Simulation summary

Compound; Symmetry; System; Functional; Volume [Å³ per atom]; experiment
tetragonal TaFe5C; P4/mmm; -; DFT-r2SCAN; 12.0; -
CdZnSnSb2Te; P3m1; -; r2SCAN+rVV10; 32.2; -
Ba2Sr3(BO3)3Cl; Pnma; -; DFT-r2SCAN; 15.6; -
thortveitite-type indium disilicate; -; -; DFT-r2SCAN; 12.0; volume = 11.89 Å³/atom (300 K, diffraction)
monoclinic MnSnO4; P2_1/c; -; r2SCAN+U; 10.7; -
monoclinic LiCo2F6; C2; -; r2SCAN+U; 11.1; -
rhombohedral Be3SiB2; R-3m; -; DFT-r2SCAN; 9.1; -
RuIrO3; P-1; -; DFT-r2SCAN; 11.0; -
tetragonal Ti2OSe2; I4/mmm; -; HSE06+D3; 17.7; -
monoclinic PdRuO2; C2/m; no spin; DFT-r2SCAN; 11.5; -
tetragonal BaLa3As3S; P4/nmm; -; DFT-r2SCAN; 30.6; -
orthorhombic SiTeO5; P2_12_12_1; -; r2SCAN+rVV10; 13.1; -
monoclinic ZnSnWSe5; C2; -; r2SCAN+rVV10; 23.6; -
orthorhombic BaSrZrO4; Cmme; -; DFT-r2SCAN; 16.2; -
orthorhombic SrGeO2; Pnma; -; DFT-r2SCAN; 17.8; -
orthorhombic CoScVO4; Imma; -; r2SCAN+U; 11.3; -
monoclinic Fe2Ti2O7; C2/c; -; r2SCAN+U; 10.2; -
tetragonal TaMo4C; P4/nmm; -; DFT-r2SCAN; 14.2; -
orthorhombic tetrairon nitride; Cmce; -; DFT-PBEsol; 10.0; Fe4N (P-43m): volume = 10.89 Å³/atom (diffraction)
cubic RbBaHgSb; F-43m; -; DFT-r2SCAN; 37.8; -
monoclinic lanthanum niobate; P2_1/c; -; r2SCANh; 14.2; LaNbO4 (C2/c): volume = 13.85 Å³/atom (diffraction)
trigonal ScAl3O6; P-3m1; -; DFT-r2SCAN; 9.7; -
triclinic Ag2Be2SnS5; P1; -; r2SCAN+rVV10; 19.4; -
trigonal Sn4Si; P3; -; DFT-r2SCAN; 31.9; -